DFT results

AuIn₂SbSn₂ [P2/c, No. 13] (2:2 superlattice) was studied in GGA-PBEsol, where its enthalpy of formation equals -0.05 eV atom⁻¹. Within HSE, BaSrCuO3 [Pmmm] (1 + 1 superlattice) is found to have a N(E) within ~0.4 eV of EF of 0.106 states/eV per atom and a spin polarisation in the vicinity of the Fermi level of 25.28 %. In experiments on LaO4V (I41/amd), a = 7.458, c = 6.542 Å (X-ray diffraction). Within r²SCAN, zircon-type LaO₄V is found to have an a-axis length of 7.462 angstrom, a c-axis lattice parameter of 6.549 angstrom, a density of 4.623 g/cm³, an avg. NN distance rNN of 1.841 angstrom and an average bond length from La to its 8 closest atoms of 2.511 angstrom. Cu₂GeZn₂ [P3̄m1, No. 164] was studied in HSE12s, where its computed band gap equals 0.00 eV. Fe₂Ni₅Pd₅ [Pmma, No. 51] (2:2 superlattice) was studied in GGA-PBEsol, where its magnetic moment per atom equals 0.89 μB/atom. Within GGA-PBEsol, Fe3Ni [C2/m] is found to have an average bond length from Fe to its 12 closest atoms of 2.489 angstrom. Within GGA-PBEsol, VFe2NiPt [P2/m] (1 + 1 superlattice) (remark: doubtful) is found to have a magnetic moment per atom of 0.86 μB/atom. Fe₂Ge₃Mn₄Pb₃ [Pmmm, No. 47] (1:1 superlattice) was studied in GGA-PBEsol, where its density equals 9.716 g/cm³, its avg. NN distance rNN equals 2.521 angstrom, its a-axis length equals 4.275 angstrom, its b-axis lattice constant equals 5.293 angstrom, its c-axis lattice parameter equals 8.845 angstrom and its average bond length from Ge to its 6 closest atoms equals 2.565 angstrom. InRuSn [P4/mbm, No. 127] (1:1 superlattice) was studied in r²SCAN, where its cell volume per atom equals 20.3 Å³ per atom. In the lab, O2Zr (P21/c) shows a volume of 11.70 Å³/atom (diffraction). Within r²SCAN, anatase-type O₂Zr is found to have a cell volume per atom of 14.4 Å³ per atom. Au₂CuPdPt₂Ti₂ [P4̄m2, No. 115] (2:2 superlattice) was studied in r²SCAN, where its N(E) within ~0.4 eV of EF equals 0.577 states/eV per atom. AuSiSr [P6̄m2, No. 187] was studied in MS-PBEl, where its N(E) within ~0.4 eV of EF equals 0.503 states/eV per atom.